Simulation summary

According to r2SCAN, the scandium molybdenum nitride ScMo₂N₃ (space group Cm) has a formation energy of -1.1 eV/atom.
At the rev-vdW-DF2 level, AgAuNb₄Br₄F₂₄ (space group P1̄) shows a density of 4.02 g/cm³ and an energy above competing phases of 6 meV/atom.
At the r2SCAN+rVV10 level, V₆Si₄O₁₃F₂ (space group P1̄) shows a bulk modulus of 59 GPa.
According to r2SCAN, the molybdenum manganese carbide MoMn₃C (space group P4̄m2) has a magnetic moment of 0.0 μB/atom.
According to HSE06, intermetallic Cs₂AuSn (space group I4̄2m) has a theoretical least direct gap of 1.04 eV and a theoretical band gap with spin-orbit coupling of 0.99 eV.
At the r2SCAN level, the aluminum rhodium zirconium oxide AlRhZrO₅ (space group Cc) shows a density of 5.75 g/cm³, an energy above competing phases of 118 meV/atom and a cohesive energy of 6.23 eV/atom.
At the r2SCAN+rVV10 level, Au₃SbSe₄ (space group P1̄) shows a formation energy of -0.1 eV/atom.
At the HSE06 level, AgZn₂(PO₄)₂ (space group P2₁/c) shows a theoretical least direct gap of 2.22 eV.
According to r2SCAN+rVV10, the aluminum selenide Al₂Se₃ (space group C2/m) (spin-paired calculation) has a volume of 26 Å³/atom. As measured, Al2Se3 (Cc) has a volume of 24.63 Å³/atom (diffraction).
At the r2SCAN+rVV10 level, the silver gallium iodide Ag₃GaI₄ (space group P1) shows a density of 5.69 g/cm³, an energy above competing phases of 42 meV/atom, a cohesive energy of 2.61 eV/atom and a states at Fermi level of 0.04 per eV per atom.
According to r2SCAN+rVV10, the copper tungsten fluoride CuWF₈ (space group P6₃/mmc) (remark: the magnetic order is undecided) has a magnetic moment of 0.0 μB/atom.
At the r2SCAN level, the ruthenium silicide Ru₃Si (space group P6₃/mmc) shows a density of 10.35 g/cm³, an energy above competing phases of 257 meV/atom, a cohesive energy of 5.96 eV/atom and a states at Fermi level of 0.66 per eV per atom.